| Crystal | Space group | System | Method | Remark | Highest zone-center phonon [cm⁻¹] | observed |
|---|---|---|---|---|---|---|
| CoAg | P4/nmm | - | MACE-MPA-0 (machine-learned potential) | without LO-TO splitting | 216 | - |
| silicon carbide | R-3m, No. 166 | +1.6% strain along the [11-20] axis, no transverse cell relaxation | AM05 | without LO-TO splitting | 927 | unstrained SiC (3-layer polytype, F-43m): highest zone-centre phonon = 795 cm⁻¹ (Raman) |
| In4Sb3N | P-43m, No. 215 | - | r2SCAN meta-GGA | without LO-TO splitting | 395 | - |
| NiAs-type palladium antimonide | - | - | PET-OMat-S (machine-learned potential) | without LO-TO splitting | 180 | - |